First-principles data

Task: estimate the GGA-PBE result for the (100) surface of BaFeCoAs2 [I-4m2] (7.8 Å film) (remark: doubtful).
Answer: work function Φ 3.70 eV

Task: estimate the GGA-PBEsol result for a (11-20) slab of 15R-zinc sulphide (5.7 Å thin film).
Answer: electron affinity χ 3.48 eV
Experimentally, ZnS (phase not stated) has an electron affinity of 3.9 eV (300 K).

Task: estimate the PET-OMat-S (machine-learned potential) result for In3SbP2 [I-4m2, #119].
Answer: θD from the mean sound velocity 236.6 K

Task: estimate the GGA-PBEsol result for FeHfSe [F-43m, #216].
Answer: Fermi-level density of states 0.097 states/eV per atom

Q: What does vdW-DF-cx give for a 2D sheet of Mo2W2Te5Se3 (remark: doubtful: it includes the strain energy of another functional's geometry)?
A: The E_form is -0.16 eV atom⁻¹.

Task: estimate the rev-vdW-DF2 result for a sheet of Sn2SSe [Pmc21] (1 layer).
Answer: ionisation energy 4.57 eV

Task: estimate the GGA-PBE result for TaWMo [I4mm].
Answer: electronic density of states near the Fermi level (within about 0.4 eV) 0.433 states/eV per atom

Q: What does rev-vdW-DF2 give for the Br_Se defect (site 3 of 4) in W2SSe2Te [P3m1, #156] (x_Br = 25%)?
A: The lattice parameter a is 3.319 Å, the c-axis lattice parameter is 26.77 Å, the mean dopant–neighbour distance over the 3 closest atoms is 2.729 Å and the change in average atomic volume is 1.186 %.

Task: estimate the GGA-PBE result for nickel(II) oxide [R-3m, #166].
Answer: lattice parameter a 2.970 Å and c-axis lattice parameter 7.229 Å
In the lab, it shows a = 4.18 Å (NaCl type, rhombohedrally distorted).

Q: What does GGA-PBEsol give for the (11-20) surface of α-GeTe [R3m] (4.2 Å film)?
A: The calculated band gap is 0.37 eV.
As measured, bulk GeTe (distorted rock salt, R3m) has a band gap of 0.6 eV.

Task: estimate the PET-OMat-S (machine-learned potential) result for a (110) slab of NiCoFe2 [P4/mmm, #123] (8.2 Å thin film).
Answer: surface formation energy 2.00 J m-2

Task: estimate the r²SCAN result for the P_Si defect (site 4 of 7) in ordered Ge0.125Si0.875 [Pm, #6] (x_P = 14.3%).
Answer: lattice parameter a 6.208 Å, unit-cell parameter b 3.847 Å, c-axis lattice parameter 6.696 Å, mean dopant–neighbour distance over the 4 closest atoms 2.339 Å and change in average atomic volume -1.969 %

Q: What does r2SCAN+SOC give for a (100) slab of ordered Hf0.5Zr0.5O2 [I-4m2, #119] (8.0 Å thin film)?
A: The ionisation energy is 7.03 eV.

Q: What does rVV10 give for S substituting for Se in WVSe2Te2 [P-6m2] (1 in 8)?
A: The lattice parameter a is 3.465 Å, the c-axis lattice parameter is 13.63 Å, the mean dopant–neighbour distance over the 3 closest atoms is 2.471 Å and the change in average atomic volume is -0.835 %.

Task: estimate the HSE result for Al4PAsSb2 [R3m, #160].
Answer: calculated minimum direct band gap 1.111 eV

Q: What does LDA give for In5AlSb6 [Pm]?
A: The average distance from In to its 4 nearest neighbors is 2.793 Å.

Q: What does GGA-PBE give for Al8Nb3 [C2/m, #12]?
A: The lowest zone-center optical phonon frequency (negative if imaginary) is 121.6 cm-1.

Task: estimate the GGA-PBEsol result for a (100) slab of indium(III) oxide [C2/m, #12] (5.8 Å thin film).
Answer: calculated minimum direct band gap 0.792 eV
In experiments on In2O3 (Ia-3), the optical gap is 3.75 eV (undoped).

Q: What does PET-MAD-S 1.6 (machine-learned potential) give for ordered CdTe0.5Se0.5 [P-4m2, #115]?
A: The average volume per atom is 32.0 Å^3/atom.

Task: estimate the GGA-PBE result for the (100) surface of Ca2Au2Pb [P4/mbm] (7.8 Å film).
Answer: surface formation energy 0.92 J m-2

Q: What does rev-vdW-DF2 give for Sb substituting for Sn (site 1 of 2) in CdZnSn2O6 [R3] (1 in 8) (remark: doubtful: it includes the strain energy of another functional's geometry)?
A: The ΔE_sub is 1.42 eV.

Task: estimate the LDA result for a (100) slab of Pd4Co3 [C2/m, #12] (10.5 Å thin film).
Answer: surface formation energy 2.18 J m-2

Task: estimate the GGA-PBE result for a (010) slab of AlGaIn2Sb4 [Cm, #8] (6.8 Å thin film).
Answer: electron affinity χ 4.45 eV

Q: What does revPBE+D3(BJ) give for zinc-blende indium antimonide [F-43m, #216] (remark: doubtful)?
A: The isotropic aggregate VP is 3.411 km s⁻¹, the polycrystalline shear wave velocity is 1.654 km s⁻¹ and the θD from the mean sound velocity is 169.2 K.
Measurements on it find a longitudinal speed of sound of 3.4 km/s, a transverse speed of sound of 1.91 km/s (293 K) and a Debye temperature of 206 K (calorimetric, limit T to 0 K).